DFT results

## CuNb3O8 (P21/c, No. 14)
DFT (r2SCAN) results
a-axis lattice constant: 7.523 Å
b lattice parameter: 5.047 Å
lattice parameter c: 15.314 Å
β: 107.35 °
lab value: a = 7.536 Å (powder X-ray diffraction, on the paper's own axes)

## Ti2GaN MAX phase
r2SCAN+rVV10 results
a-axis lattice constant: 2.990 Å
lattice parameter c: 13.222 Å
lab value: a = 3, c = 13.3 Å

## NaInSe2 (R-3m, No. 166), geometry: r2SCAN
G0W0 from r2SCAN results
theoretical Eg^dir: 2.51 eV

## barite-type perchlorate of potash
HSEsol results
enthalpy of formation: -0.73 eV per atom
lab value: formation enthalpy = -432.75 kJ/mol (298 K)

## ErAG (erbium aluminium garnet)
r2SCANh results
Debye temperature: 646 K
lab value: Debye temperature = 630 K

## C15 LaRh2 (Fd-3m, No. 227)
BLYP results
enthalpy of formation: -0.74 eV per atom

## fluorite cadmium difluoride
B3LYP results
high-frequency dielectric constant: 2.53
lab value: electronic permittivity = 2.4

## hcp dysprosium (P63/mmc, No. 194)
revPBE results
remark: 4f moments left out
spin magnetic moment of Dy: 0.00 μB
lab value: ordered moment = 9.5 μB (for Dy, same in ferromagnetic and helical states, neutron diffraction)

## weissbergite (thallium antimony disulfide) (P-1, No. 2)
B3LYP results
remark: it relaxed far from the starting structure
theoretical Eg^dir: 2.80 eV
lab value: smallest direct gap = 1.69 eV (300 K, reflectivity)

## InCl3 (C2/m)
revPBE+D3 results
a-axis lattice constant: 6.439 Å
b lattice parameter: 11.142 Å
lattice parameter c: 6.283 Å
β: 109.63 °
lab value: a = 6.415, b = 11.09, c = 6.292 Å (229.99 K, X-ray diffraction, on the paper's own axes)

## LiCa3OsO6 (R-3c, No. 167)
HSEsol results
theoretical Eg^dir: 2.57 eV

## L12 FeNi3 (Pm-3m)
DFT (r2SCAN) results
a-axis lattice constant: 3.512 Å
lab value: a = 3.54 Å (L1_2)

## chalcopyrite zinc germanium diphosphide
DFT (PBEsol) results
ε(0): 13.9
lab value: static permittivity = 11.48 (chalcopyrite)

## AlB2-type manganese diboride (P6/mmm, No. 191)
DFT (PBEsol) results
enthalpy of formation: -0.32 eV per atom
lab value: formation enthalpy = -94.2 kJ/mol (298 K)

## dicalcium germanide (Pnma, No. 62)
PBE+D3 results
a-axis lattice constant: 7.459 Å
b lattice parameter: 4.805 Å
lattice parameter c: 8.958 Å
lab value: a = 7.734, b = 4.834, c = 9.069 Å (diffraction, on the paper's own axes)

## YAl2 (Fd-3m)
PBE0 results
volume per atom: 20.2 Å3/atom